First-principles data

At the MN15-L level, B2 AlCo (Pm-3m) shows a density of states within about 0.4 eV of the Fermi energy of 0.425 states/eV per atom.
According to BEEF-vdW, a Zr-for-Hf substitution (Zr_Hf) in VHf3C4 (Pm-3m) (1 in 12) (remark: doubtful: it includes the strain energy of another functional's geometry) has a substitution energy E_sub of 0.26 eV.
At the DD-PBE0 level, WSe2 (P-6m2) shows a calculated largest gap near EF of 1.490 eV and a calculated ε(lowest unoccupied) − ε(highest occupied) of 1.490 eV. In experiments on WSe2 (P-6m2), the optical gap is 1.61 eV (film, 1 layer, optical absorption edge).
At the PET-OMat-S+D3(BJ) (machine-learned potential) level, ZnAgCuSiS4 (Pc) shows a polycrystalline transverse sound velocity of 2.468 km/s and a Debye temperature from elastic constants of 309.8 K.